Calculated properties

| Crystal | Symmetry | Case | experimental value | Functional | Remark | Result |
|---|---|---|---|---|---|---|
| In2Se | C2/m | - | - | WC | - | electronic DOS in a window of about ±0.2 eV centered on the Fermi energy 0.173 states/eV per atom |
| trigonal vanadium tin selenide (VSn2Se6) | P-31m | - | - | r²SCAN | not the ground state; doubtful | electronic DOS in a window of about ±0.2 eV centered on the Fermi energy 0.407 states/eV per atom |
| orthorhombic niobium hafnium oxide (Nb3HfO8) | Pmmm | -2% [100] uniaxial strain | - | r²SCAN | - | first-shell Hf bond distance (max.) 2.066 Å; mean ε_trans 0.660 % |
| orthorhombic MnPdPtNi intermetallic | Pmmm | - | - | vdW-DF2 | - | net spin moment 1.16 μB/atom |
| tetragonal Pd6NiGa intermetallic | P4/mmm | - | - | r²SCAN | - | lattice parameter a 5.454 Å; unit-cell parameter c 3.844 Å; mass per unit volume 11.14 g/cm³; nearest-neighbor distance averaged over all atoms 2.718 Å |
| orthorhombic Pd4Mn2SiGe | Amm2 | ferromagnetically ordered | - | r²SCAN | - | net spin moment 1.08 μB/atom |
| CdBrI | P63mc | at 4 GPa | - | LDA | - | atomic volume 27.0 Å³/atom |
| ScCuHfSe4 | Imma | - | - | PBEsol0 | - | theoretical Eg 1.20 eV |
| orthorhombic strontium copper oxide (SrCu2O3) | Cmmm | +3% [001] uniaxial strain | - | LDA | - | electronic DOS in a window of about ±0.2 eV centered on the Fermi energy 0.305 states/eV per atom |
| LaFeO3 | P4/mbm | - | LaFeO3 (orthorhombic perovskite, Pnma): ordered moment = 4.6 μB (for Fe) | r²SCAN | - | electronic DOS in a window of about ±0.2 eV centered on the Fermi energy 0.249 states/eV per atom; spin polarization ratio near the Fermi energy -14.37 %; largest atomic spin magnetic moment 3.891 Bohr magnetons |
| tetragonal TaTiCo6 intermetallic | I4mm | - | - | GAM | doubtful | net spin moment 0.68 μB/atom |
| tetragonal calcium iridium nickel phosphide (Ca2IrNi3P4) | P-4m2 | - | - | BEEF-vdW | doubtful: it includes the strain energy of another functional's geometry | formation energy -0.75 eV per atom |
| monoclinic nickel copper telluride (Ni2CuTe6) | C2/m | - | - | rVV10 | - | formation energy -0.11 eV per atom |
| cubic Rh | Fm-3m | - | volume = 13.75 Å³/atom (diffraction) | revTPSS | - | atomic volume 13.5 Å³/atom |
| orthorhombic potassium silver oxide (KAgO2) | Pmmm | - | - | HSE06 | - | theoretical minimum direct energy gap 2.844 eV; harmonic mean of the directional hole effective masses 1.665 m_e |
| monoclinic yttrium tungsten nitride (YWN3) | C2/c | at p = 5 GPa | - | r²SCAN | - | theoretical Eg 2.74 eV |